DFT results

Compound; Space group; System; Method; Remark; Atomic volume [Å^3/atom]; observed
HfTa3C4; C2/m; -; MACE-MPA-0 (machine-learned potential); -; 11.4; -
Sr4GeSeI2; P2/m; -; r2SCAN; -; 36.8; -
Cr3Ge; Fm-3m; -; PBEsol; -; 11.9; -
Cu2CoGaSe4; I-42m; -; PBEsol; -; 20.5; -
HfMo3V2N6; P3m1; -; MACE-MPA-0 (machine-learned potential); -; 10.0; -
USn; Pm-3m; -; optB86b-vdW; -; 25.5; -
Ta2V3N5; P-6m2; -; r2SCAN; -; 9.5; -
WMo; Cmm2; +3% biaxial strain in the (001) plane; WC; -; 16.2; -
Nb2Co2SiGe; P-4m2; -; MS-PBEl; -; 14.8; -
CsCl-type cobalt monosilicide; -; +1% uniaxial strain parallel to [111]; r2SCAN; -; 10.7; -
Ir3Rh5; P4/mmm; -; r2SCAN; -; 14.0; -
AgIn3As2S2; P-4m2; -; r2SCAN; -; 26.5; -
C2MgN2Se2; P21/c; external pressure of 4.5 GPa; HSE06+D3; -; 16.4; -
KNp2Te6; Immm; +3% (001) biaxial strain; r2SCAN; -; 36.7; -
In2B2As3Sb; Fmm2; -; PBEsol; -; 21.3; -
Cs2LiRhF6; Fm-3m; -; rSCAN; -; 15.7; -
SrIrGe3; I4mm; +0.75% uniaxial strain parallel to [110]; r2SCAN; -; 20.4; -
Mg2Ti3GaO8; R-3m; -; SevenNet-0 (machine-learned potential); -; 11.1; -
PbMgZnSe3; P3m1; -; PET-OMat-S (machine-learned potential); -; 29.6; -
TaRe2Ga; P4/mmm; -; WC; -; 15.2; -
C10H15N3O8; P1; external pressure of 2 GPa; r2SCAN+D3(BJ); -; 7.7; C10H15N3O8 (P1) at ambient pressure: volume 8.78 Å³/atom (291 K, diffraction)
Sb4SeSTe4; Pm; -; PET-OMAD-S+D3(BJ) (machine-learned potential); -; 27.6; -
Ba2Li6In; P-3m1; -; r2SCAN+D3(BJ)-ATM; -; 28.5; -
FeS6F2; P-1; alternating spin-up and spin-down (010) planes; rev-vdW-DF2; -; 18.6; -
Cu2CdSnS2Se2; P1; P1-ordered, unlike-pair fraction 67%; PET-MAD-S 1.6 (machine-learned potential); -; 22.8; -
CuZr2Sb3; P-4m2; +1% (001) biaxial strain; PBEsol; -; 21.7; unstrained CuZr2Sb3 (P-4m2): volume 22.51 Å³/atom (diffraction)
Sb6SeS5; P1; external pressure of 0.5 GPa; r2SCAN+D3(BJ); -; 26.7; -
Ti2MoGe6; C222; -1% (001) biaxial strain; PBEsol; -; 14.9; -
Ta2SnO6; C2/c; at 10 GPa; HSE06; -; 12.0; Ta2SnO6 (Cc) at ambient pressure: volume 12.85 Å³/atom (diffraction)
Y4Pt4Ga; C2/m; -; LDA; -; 20.6; -
YCoZn4; F-43m; external pressure of 5 GPa; optPBE-vdW; -; 15.1; -
Ba3SrFe2Se9; P3m1; external pressure of 3 GPa; HSE12s; not the ground state; 27.8; -